PtGeTe [Pca2₁], temperature: 600, bands: hse06, carriers: holes, doping: 19 / derived from strained cells' stresses (r2SCAN+rVV10) / longitudinal sound velocity: 4.6 km/s
LaIrSi₃ [I4mm] / PBEsol / resistivity of a square wire of width 8 nm at 300 K: 45.5 μΩ-cm
Mn2Be [I4/mcm] / r2SCAN / E_f: -0.06 eV/atom
Na₂PbMgO₄ [P2/m] / PBEsol / E_f: -1.69 eV/atom
PbTe₂ [P3m1] / r2SCAN / total magnetic moment per atom: 0.00 Bohr magnetons per atom
Pt₂ZrIn [P6₃/mmc] / r2SCAN / vF (rms): 5.24 10⁵ m/s / intermediate-to-minimum plasma frequency ratio: 1.2
Sb2AsS2 [C2/m] / r2SCAN+D4 / mean atomic volume: 24.7 Å³ per atom [lab value: volume 24.04 Å³/atom (diffraction)]
rhombohedral GeTe / r2SCAN+D4 / DOS effective mass of electrons mde: 0.88 mₑ / minimum CB to CB+1 separation ΔE_min around the CBM: 0.21 eV / m*e along the lightest axis: 0.11 mₑ / electron effective mass in the heaviest direction: 0.36 mₑ / CB to CB+1 separation ΔE at the CBM k-point: 0.28 eV / density of states effective mass of holes mdh: 1.01 mₑ